r2SCAN run on TiRhPt6BeSi (Imm2), (116) surface finished: surface energy = 2.0 J/m2
r2SCAN run on SrRhIrP2 (P3221) finished: shear modulus = 57 GPa, Young's modulus = 151 GPa
r2SCANh run on TiVO3 (R-3) finished: calculated least direct gap = 1.69 eV, density = 4.72 g/cm³, energy above competing phases = -37 meV/atom
r2SCAN+rVV10 run on MgAl2Te4 (R-3m) finished: net moment = 0.0 μB/atom
r2SCAN run on SrSmNiO4 (I4mm) (remark: 4f moments left out; the magnetic order is undecided) finished: lead of parallel spins over the best other order = -4 meV per magnetic atom
G0W0 from r2SCAN (with r2SCAN's spin-orbit coupling added) run on yttrium triiodide (R-3c, no. 167) finished: calculated least direct gap by G0W0 with spin-orbit coupling = 4.27 eV, calculated excess of the least direct gap over the band gap by G0W0 with spin-orbit coupling = 0.11 eV
r2SCAN+rVV10 run on Y₂ZnGaSiAsO₂ (R3m, no. 160) finished: bulk modulus = 98 GPa
r2SCAN+U run on manganous oxide (I-4m2, no. 119) finished: calculated band gap = 0.9 eV; vs measured: MnO (Fm-3m): band gap = 4.13 eV (powder, UV-vis spectroscopy)
r2SCAN run on mercury iron oxide Hg₃FeO₆ (P-1, no. 2), (1 -1 1)-oriented surface finished: surface energy = 0.8 J/m2
HSE06+D3 run on CuZnAuSiTe4 (I-4) finished: calculated band gap = 1.4 eV
HSE06+D3 run on wurtzite-stannite Ag₂HgSnS₄ finished: net moment = 0.0 μB/atom
HSE06, of the electrons alone, at long wavelengths run on Ba3Tm4O9 (R32) finished: birefringence = 0.026, refractive index = 1.922